CuV2S4 [Fd-3m] / vdW-DF-cx / longitudinal wave velocity vl: 5.84 km s⁻¹ / transverse sound speed cT: 2.80 km s⁻¹ / Debye temperature θD: 369 K
Ti2AlN [P63/mmc] / GGA-PBEsol / longitudinal wave velocity vl: 8.69 km s⁻¹ / transverse sound speed cT: 5.32 km s⁻¹ / Debye temperature θD: 746 K; vs measured: longitudinal speed of sound = 8.553 km/s (polycrystal, resonant ultrasound spectroscopy), transverse speed of sound = 5.1 km/s (polycrystal, ultrasonic pulse echo), Debye temperature = 600 K (211 MAX phase, diffraction)
LaAu2Ge2 (lanthanum gold germanide) [No. 139] / vdW-DF-cx / longitudinal wave velocity vl: 3.75 km s⁻¹ / transverse sound speed cT: 1.87 km s⁻¹ / Debye temperature θD: 227 K
L12 AlNi3 / OFR2 / longitudinal wave velocity vl: 6.66 km s⁻¹ / transverse sound speed cT: 3.59 km s⁻¹ / Debye temperature θD: 528 K; vs measured: Debye temperature = 360 K (X-ray diffraction)
LuCo3B2 [P6/mmm] / vdW-DF2 / longitudinal wave velocity vl: 6.02 km s⁻¹ / transverse sound speed cT: 3.44 km s⁻¹ / Debye temperature θD: 507 K; vs measured: Debye temperature = 476 K (calorimetric, specific heat)
BaMn2Sb2 (barium manganese antimonide) [No. 139] / GGA-PBEsol / longitudinal wave velocity vl: 3.39 km s⁻¹ / transverse sound speed cT: 1.85 km s⁻¹ / Debye temperature θD: 208 K; vs measured: Debye temperature = 202 K (tetragonal ThCr2Si2-type, calorimetric, heat capacity)
Mn-Ga compound MnGa4 [No. 229] / r²SCAN / longitudinal wave velocity vl: 5.23 km s⁻¹ / transverse sound speed cT: 3.21 km s⁻¹ / Debye temperature θD: 407 K; vs measured: Debye temperature = 389 K (cubic PtHg4 type, calorimetric, relaxation calorimetry)
Mn5Si3-type Zr5Si3 / vdW-DF-cx / longitudinal wave velocity vl: 6.51 km s⁻¹ / transverse sound speed cT: 3.82 km s⁻¹ / Debye temperature θD: 473 K; vs measured: Debye temperature = 434 K (calorimetric, low-temperature specific heat)
zinc-blende GaAs [F-43m] / LAK / longitudinal wave velocity vl: 5.13 km s⁻¹ / transverse sound speed cT: 3.17 km s⁻¹ / Debye temperature θD: 359 K; vs measured: longitudinal speed of sound = 5.12 km/s, transverse speed of sound = 3.35 km/s (300 K), Debye temperature = 344 K (0 K)
La3Se4 (lanthanum selenide) [No. 220] / r²SCAN / longitudinal wave velocity vl: 3.92 km s⁻¹ / transverse sound speed cT: 1.89 km s⁻¹ / Debye temperature θD: 211 K; vs measured: Debye temperature = 201 K (calorimetric, low-temperature heat capacity)
cubic SrF2 [No. 225] / vdW-DF-cx / longitudinal wave velocity vl: 5.20 km s⁻¹ / transverse sound speed cT: 2.83 km s⁻¹ / Debye temperature θD: 372 K; vs measured: longitudinal speed of sound = 5.21 km/s (fluorite, polycrystal), transverse speed of sound = 2.852 km/s (260 K, Hill average of single-crystal elastic constants), Debye temperature = 380 K
L12 Rh3Zr / AM05 / longitudinal wave velocity vl: 6.04 km s⁻¹ / transverse sound speed cT: 3.37 km s⁻¹ / Debye temperature θD: 452 K; vs measured: Debye temperature = 436 K (calorimetric)